First-principles data

compound & symmetry & case & measured & theory & remark & result \\
\hline
C14H18Br2N2Pd & P-1 & - & - & optB88-vdW & doubtful & m$_{e}$* 5.60 mₑ \\
HfRu$_{6}$Sn & P4/mmm, tetragonal & - & - & HSE06 & doubtful: it includes the strain energy of another functional's geometry & ΔE$_{f}$ 0.00 eV atom⁻¹ \\
Ag2GeO3 & Cc & - & - & r²SCAN & - & V/N 15.0 Å³ per atom \\
AgGaSe$_{2}$ & P4$_{2}$/m, tetragonal & - & AgGaSe2 (I-42d): band gap = 1.83 eV (direct) & rSCAN & - & computed E$_{gap}$ 2.49 eV \\
Ir7Ni2 & P-31m & on the lattice of Co7Ni2 & - & MACE-MPA-0 (machine-learned potential) & - & c$_{44}$ 333.8 GPa; ν$_{VRH}$ 0.341; speed of sound (longitudinal, polycrystalline) 8.006 km s⁻¹; isotropic aggregate V$_{S}$ 3.933 km s⁻¹; Debye temperature from elastic wave velocities 592.4 K \\
YH$_{3}$ & Pmmn, orthorhombic & - & - & HLE17 & - & hole eff. mass (directional harmonic avg.) 0.632 mₑ \\
SnZrTi$_{2}$O$_{8}$ & P422, tetragonal & - & - & mTASK & - & median ħω of optical transitions 7.977 eV \\
Nb$_{2}$WHfO$_{8}$ & Cmmm, orthorhombic & - & - & r²SCAN & - & theoretical density 7.874 g/cm3; mean nearest-neighbour distance 2.002 Å; length of lattice vector a 6.953 Å; lattice parameter b 6.976 Å; unit cell dimension c 5.880 Å; average distance from the Hf site to its 6 nearest neighbors 2.127 Å \\
LaAgZn2 & Fm-3m & - & - & v2-sregTM & - & N(E) within ~0.2 eV of E$_{F}$ 0.429 states/eV per atom; average Fermi velocity 4.669 10⁵ m/s \\
Pt$_{2}$NiCuAl$_{6}$ & P3m1, trigonal & - & - & GGA-PBEsol & - & ΔE$_{f}$ -0.70 eV atom⁻¹ \\
Ba$_{2}$CoO$_{2}$Cl$_{2}$ & I4/mmm, tetragonal & - & - & r2SCAN+rVV10 & - & V/N 19.7 Å³ per atom \\
CaIn$_{2}$BaCl$_{6}$ & R3, rhombohedral & - & - & r2SCAN0 & - & computed smallest valence-to-conduction band gap at the same k-point 5.539 eV \\
ZrTiPd$_{2}$Si$_{2}$ & P$\bar{4}$m2, tetragonal & - & - & HSE06 & - & bulk modulus K 157 GPa \\
LaNi$_{2}$In & Pmma, orthorhombic & - & - & r²SCAN & - & length of lattice vector a 5.271 Å; lattice parameter b 4.100 Å; unit cell dimension c 7.159 Å; theoretical density 7.967 g/cm3; mean nearest-neighbour distance 2.610 Å; minimum distance from Ni to any other atom 2.554 Å \\
V$_{5}$S$_{4}$ & I4/m, tetragonal & -1.2% biaxial strain in the (100) plane & unstrained V5S4 (I4/m): a = 8.988, c = 3.224 Å (diffraction) & r²SCAN & - & unit cell dimension c 3.130 Å; theoretical density 5.099 g/cm3; mean nearest-neighbour distance 2.333 Å; d$_{min}$(V–first shell) 2.304 Å; maximum distance from V to its first-shell neighbors 2.610 Å; lattice strain Δd/d$_{0}$ of the (100) planes 1.022 % \\
CoPd2PtGe8 & C2 & - & - & LDA & - & computed E$_{gap}$ 0.00 eV \\
HfZr$_{2}$Ag & P4/mmm, tetragonal & - & - & GGA-PBEsol & - & ΔE$_{f}$ -0.11 eV atom⁻¹ \\
Mn6Bi2P & P-62m & spins ferromagnetic & - & GGA-PBEsol & - & computed E$_{gap}$ 0.00 eV \\
Ni$_{4}$In & Imma, orthorhombic & - & - & HSE06 & - & computed E$_{gap}$ 0.00 eV \\
Gd$_{2}$NBi & P4/nmm, tetragonal & - & - & GGA-PBEsol & - & c$_{13}$ 23.95 GPa; c$_{33}$ 130.7 GPa; c$_{44}$ 19.60 GPa; maximum site-projected spin moment 6.902 μ_B; ν$_{VRH}$ 0.301; speed of sound (longitudinal, polycrystalline) 3.489 km s⁻¹ \\
ReOF$_{4}$ & C2/c, monoclinic & - & - & r2SCAN+rVV10 & - & total magnetic moment per atom 0.17 μB per atom \\
XeC$_{2}$O$_{4}$F$_{2}$ & C2/m, monoclinic & - & - & rVV10 & - & m$_{e}$* 2.28 mₑ \\
Ga$_{6}$InP$_{6}$Sb & R3m, rhombohedral & - & - & PET-OMat-S (machine-learned potential) & - & wavenumber of the lowest-lying optical phonon at the Brillouin zone centre (negative if imaginary) 34.91 1/cm \\
PdAu$_{2}$ & C2/m, monoclinic & -3.6% uniaxial strain along [010], other dimensions held & - & GGA-PBEsol & - & N(E) within ~0.2 eV of E$_{F}$ 0.357 states/eV per atom; longitudinal stress in uniaxial tension (+) or compression (−) -8.677 GPa \\
Sr$_{4}$AuCu$_{3}$ & Pmm2, orthorhombic & - & - & LDA & - & ΔE$_{f}$ -0.15 eV atom⁻¹ \\
Au$_{3}$Ga & R3, rhombohedral & - & - & LDA & doubtful: it includes the strain energy of another functional's geometry & energy relative to the Immm phase 25.51 meV/atom \\
Mo$_{3}$S$_{4}$Te$_{2}$ & P$\bar{3}$m1, trigonal & - & - & optB88-vdW & - & computed E$_{gap}$ 0.00 eV \\
Mg4Te3S & Amm2 & - & - & OFR2 & - & V/N 31.0 Å³ per atom \\
Rh$_{5}$Cu$_{2}$ & Immm, orthorhombic & - & - & BEEF-vdW & doubtful: it includes the strain energy of another functional's geometry & ΔE$_{f}$ 0.07 eV atom⁻¹ \\
Sc$_{4}$PdPt$_{2}$Ga & R$\bar{3}$m, rhombohedral & +1.5% uniaxial strain along [0001] & - & LDA & - & computed E$_{gap}$ 0.00 eV \\
K$_{2}$InBiBr$_{6}$ & R3, rhombohedral & - & - & DD-RSH-CAM & - & computed smallest valence-to-conduction band gap at the same k-point 2.433 eV \\
Zr$_{2}$SnC MAX phase & P6$_{3}$/mmc, hexagonal & - & Young's modulus = 178 GPa (211 MAX phase) & GGA-PBEsol & - & N(E) within ~0.2 eV of E$_{F}$ 0.403 states/eV per atom; G$_{H}$ 90.43 GPa; VRH-averaged elastic modulus E 223.2 GPa; c$_{11}$ 250.4 GPa; c$_{12}$ 67.08 GPa; c$_{13}$ 93.46 GPa \\